Crystal & Symmetry & Case & expt. & Functional & Remark & Result \\
\hline
tetragonal Y$_3$RhZn$_2$ & P4/mmm & - & - & r2SCAN+D3(BJ)-ATM & - & average volume per atom 21.4 Å³/atom \\
Zr4TiNbN6 & P3m1 & - & - & MS2 & doubtful: it includes the strain energy of another functional's geometry & formation enthalpy -1.72 eV atom⁻¹ \\
cubic MgHfIrZn & F-43m & - & - & r2SCAN & - & resistivity ρ at 300 K 27.4 μΩ-cm \\
cubic Si & Ia-3 & (110) biaxial strain, ε = +1% & - & spline MEAM (force field) & - & strain energy 3.687 meV/atom; mean biaxial stress (tension positive) 2.939 GPa \\
CO2 & R-3c & - & CO2 (alpha-CO2 (cubic), Pa-3): highest zone-centre phonon = 2344 cm⁻¹ (film, 65 K, infrared transmission spectroscopy) & HSE06+D3(BJ) & without LO-TO splitting & highest phonon wavenumber at q = 0 (without LO–TO splitting) 2444 cm⁻¹ \\
tetragonal Ti$_4$HfC$_4$ & I4/m & - & - & GFN1-xTB (tight binding) & without LO-TO splitting & highest phonon wavenumber at q = 0 (without LO–TO splitting) 543 cm⁻¹ \\
rhombohedral B$_5$P$_2$AsSb$_2$ & R3m & - & - & PBEsol & - & average volume per atom 14.4 Å³/atom \\
BaTiN2 & P4/nmm & - & - & LDA & without LO-TO splitting & highest phonon wavenumber at q = 0 (without LO–TO splitting) 796 cm⁻¹ \\